| compound | symmetry | system | theory | result | experiment |
|---|---|---|---|---|---|
| CoSr2O4 | C2/m | - | r2SCAN+U | ρ 4.75 g/cm^3; energy above the convex hull of competing phases 13 meV/atom | - |
| Be3Sr2O5 | P-6 | no spin | r2SCAN | ρ 3.77 g/cm^3; cohesive energy per atom 5.88 eV per atom | Be3Sr2O5 (orthorhombic): density 3.94 g/cm³ (single crystal, X-ray diffraction) |
| Ba2YRuO6 | Fm-3m | - | r2SCAN | ρ 6.39 g/cm^3; cohesive energy per atom 5.91 eV per atom | - |
| GaPt2Sc2 | Immm | - | r2SCAN | ρ 10.06 g/cm^3; cohesive energy per atom 5.60 eV per atom; N(E_F) 0.511 per eV per atom | - |
| Sn2InK | C222_1 | - | r2SCAN | ρ 5.03 g/cm^3; energy above the convex hull of competing phases 12 meV/atom; cohesive energy per atom 2.71 eV per atom | - |
| MoRbF3 | I4/mmm | - | PBE | net magnetic moment μ 0.8 Bohr magnetons per atom | - |
| SBr3 | Pm-3m | - | r2SCAN+D4 | enthalpy of formation 0.2 eV per atom | - |
| LaCsO2 | P6_3/mmc | - | PBE | net magnetic moment μ 0.0 Bohr magnetons per atom | - |
| BeAuF5 | C2/c | - | r2SCAN+rVV10 | average volume per atom 12 Å³ per atom | - |
| Al3CuPt2Zr3 | P-62m | - | r2SCAN | ρ 8.58 g/cm^3; energy above the convex hull of competing phases 30 meV/atom; cohesive energy per atom 5.68 eV per atom; N(E_F) 0.49 per eV per atom | - |
| Sr2NiTeO6 | Fm-3m | - | r2SCAN | calculated band gap E_g 2.0 eV | Sr2NiTeO6 (C2/m): band gap 3.97 eV (powder, diffuse reflectance) |
| Pt5La | P6/mmm | - | PBE | enthalpy of formation -0.8 eV per atom | - |
| AlTlRb2H6 | Fm-3m | - | HSE06 | calculated minimum direct band gap 2.69 eV | - |
| MnBaO2 | R-3m | - | r2SCAN+U | enthalpy of formation -2.2 eV per atom | - |
| high tridymite (SiO2) | - | - | HSE06 | net magnetic moment μ 0.0 Bohr magnetons per atom | - |
| Sr2NiRuO6 | Fm-3m | - | r2SCAN+U | enthalpy of formation -2.1 eV per atom | - |